Simulation summary

## LaGa3Te4 (I422)
r2SCAN results
volume: 28.3 Å³ per atom

## WSnO5 (Pm, no. 6), -1.2% axial strain in the [001] direction
PBE results
volume: 13.9 Å³ per atom

## NbInO2 (R-3m, no. 166)
PBEsol results
volume: 14.3 Å³ per atom

## tungsten triselenide (WSe3) (P-421m, no. 113)
r²SCAN+D3(BJ) results
volume: 35.5 Å³ per atom

## NbRuBa2O6 (Fm-3m, no. 225)
PBE results
density: 6.907 g/cm³
mean distance to the nearest neighbour: 2.194 Å
lattice constant a: 8.158 Å
mean distance from the Ba site to its 12 nearest neighbours: 2.885 Å

## Ga2TeSe, sheet
LDA results
remark: doubtful
ionization energy: 5.62 eV

## In4PbSi (R3m)
PBEsol results
remark: doubtful
lattice constant a: 4.386 Å

## Al4GaAs5 (Cm, no. 8)
MACE-MPA-0 (machine-learned potential) results
lowest optical phonon at the zone centre (negative if imaginary): 79.15 cm⁻¹

## Al3PAs2 (Imm2, no. 44)
LDA results
remark: without LO-TO splitting
highest zone-center phonon: 425 cm⁻¹

## Ge4SSe3 (Pm, no. 6)
rev-vdW-DF2 results
lattice constant a: 4.371 Å
lattice constant b: 3.840 Å
lattice constant c: 10.88 Å
density: 5.087 g/cm³
mean distance to the nearest neighbour: 2.543 Å
β of the conventional cell: 90.36 °

## Ta2TiVGe4 (P2/m)
PET-OMat-S (machine-learned potential) results
shear modulus (Hill average): 40.83 GPa
Young's modulus (Hill average): 111.8 GPa

## AlB2As3 (P-3m1), at 0.5 GPa
PBE+D3(BJ) results
change in volume: -0.790 %

## Pd2Fe3 (P4/mmm, no. 123), with the lattice vectors of Fe3Ni2
PBE results
mean distance to the nearest neighbour: 2.464 Å
mean distance from the Pd site to its 12 nearest neighbours: 2.556 Å

## CdHgS2 (P-4m2), -0.75% biaxial strain in the (001) plane
Stillinger-Weber (force field) results
lowest optical phonon at the zone centre (negative if imaginary): 102.8 cm⁻¹

## SnIn (P63/mmc, no. 194)
revTPSS results
formation energy: 0.08 eV per atom

## NiFeW4B4 (C2/m, no. 12), (100) biaxial strain, ε = +3%
PBEsol results
density of states within about 0.2 eV of the Fermi level: 0.410 states/eV per atom
energy relative to the unstrained cell: 36.35 meV/atom
mean in-plane stress, positive in tension: 18.36 GPa

## Ag4AsF (R-3m, no. 166)
PBEsol results
density: 8.752 g/cm³
mean distance to the nearest neighbour: 2.460 Å
lattice constant a: 4.753 Å
lattice constant c: 15.29 Å
mean distance from the Ag site to its first shell of neighbours: 2.899 Å

## CuAu2Cl3 (P-3m1, no. 164)
PBEsol results
remark: doubtful
density of states within about 0.2 eV of the Fermi level: 0.203 states/eV per atom

## silver chromium disulfide (AgCrS2) (R3m, no. 160)
PBE results
computed band gap: 0.76 eV

## zinc-blende mercury telluride
PET-OMAD-S (machine-learned potential) results
volume: 34.7 Å³ per atom
measured: volume = 33.50 Å³/atom (diffraction)

## InAg (C2/m, no. 12)
optB88-vdW results
density of states within about 0.4 eV of the Fermi level: 0.335 states/eV per atom

## PtSeTe (P3m1, no. 156), P = 0.5 GPa
PBE+D3(BJ) results
change in volume: -0.673 %

## Ge2Si (I-4m2, no. 119), (110) in-plane biaxial strain of +2%, no out-of-plane cell relaxation
GFN1-xTB (tight binding) results
lowest optical phonon at the zone centre (negative if imaginary): 72.43 cm⁻¹

## WC-type niobium nitride, (0001) biaxial strain, ε = -1.6%
PBE results
lattice constant a: 2.912 Å
lattice constant c: 2.898 Å
density: 8.341 g/cm³
mean distance to the nearest neighbour: 2.220 Å
shortest distance from Nb to its first shell of neighbours: 2.220 Å
longest distance from Nb to its first shell of neighbours: 2.220 Å
measured: unstrained NbN (NaCl type, Fm-3m): density = 8.4 g/cm³; unstrained NbN (WC type, P-6m2): a = 2.95, c = 2.772 Å (N-deficient, NbN0.80-NbN0.90)

## Ge2SSe, sheet, biaxially strained in plane by +2%
PET-OMat-S (machine-learned potential) results
remark: doubtful: it relaxed to a cell whose proportions differ from the given one's by over 8%
lowest optical phonon at the zone centre (negative if imaginary): 74.81 cm⁻¹

## RuNiAl2 (Pmmm), P4/mmm order with 33% unlike pairs
PBEsol results
volume: 12.6 Å³ per atom

## TiNbPb2O6 (P4mm, no. 99)
PBE results
computed band gap: 0.00 eV

## Ti2EuSrO6 (I-42m, no. 121)
MACE-MPA-0 (machine-learned potential) results
lowest optical phonon at the zone centre (negative if imaginary): -42.03 cm⁻¹

## Al3As2Sb (P3m1, no. 156)
SevenNet-0+D3(BJ) (machine-learned potential) results
bulk modulus: 63 GPa

## Cs3Na2Cl5 (P4/mmm)
HSE06@PBE results
computed smallest direct gap: 5.652 eV

## SnMgO2 (P4mm)
LDA results
electron effective mass: 0.50 electron masses

## AgAu4 (C2/m, no. 12), uniaxial ε_[010] = +1.5%, ε_⊥ = 0
PBEsol results
density of states within about 0.2 eV of the Fermi level: 0.273 states/eV per atom
energy relative to the unstrained cell: 2.215 meV/atom
uniaxial stress, positive in tension: 2.753 GPa